Computed values

compound & symmetry & case & functional & remark & result & expt. \\
\hline
Ti2AgCu & No. 99 & - & r2SCAN & - & formation energy -0.1 eV per atom & - \\
Ga2AlN3 & No. 156 & - & optB88-vdW & - & calculated direct band gap 2.273 eV & Ga2AlN3 (alloy, P63mc): band gap 4.09 eV (film, photoluminescence peak) \\
Cd3Al2Ge3C2 & P-6m2 & at 3 GPa & r2SCAN & - & lattice parameter a 3.772 angstrom; cell length c 14.89 angstrom; density 5.731 g/cm3; nearest-neighbor distance averaged over all atoms 2.227 angstrom; mean Al-site bond distance (CN = 3) 2.560 angstrom & - \\
AlBN2 & No. 8 & (001)-plane biaxial strain: -0.5% & PET-OMat-S (machine-learned potential) & - & cell volume per atom 9 Å^3/atom & - \\
Ag2CuSn & No. 11 & - & LAK & - & density of states at the Fermi level 0.214 states/eV per atom & - \\
SnCdO2 & P4mm & - & r2SCAN+D3(BJ) & - & calculated band gap 0.7 eV & - \\
Sr2HfRuO6 & No. 123 & (110)-plane biaxial strain: +3% & PBE & - & strain along the (110) plane normal -1.367 % & - \\
TeMoO6 & P4/mbm & at 15 GPa & LDA & doubtful & directionally averaged hole effective mass (harmonic mean) 1.767 m0 & - \\
NaFeF3 & No. 63 & treated as non-magnetic & PBEsol & doubtful & ΔE relative to the FM-initialized calculation 1572 meV per Fe atom & - \\
SnPbSSe & No. 6 & uniaxially strained by -0.75% along [010] & rev-vdW-DF2 & - & lattice parameter a 4.386 angstrom; b-axis lattice constant 4.168 angstrom; cell length c 11.73 angstrom; density 6.769 g/cm3; nearest-neighbor distance averaged over all atoms 2.736 angstrom; shortest Sn–X distance (X in the first shell) 2.590 angstrom & - \\
Al4PAs3 & No. 160 & - & LDA & - & CBM effective mass 0.31 m0 & - \\
InGaAs2 & No. 156 & - & PBEsol & - & minimum optical phonon frequency ω_min at the Γ point (imaginary modes negative) 43.31 cm⁻¹ & - \\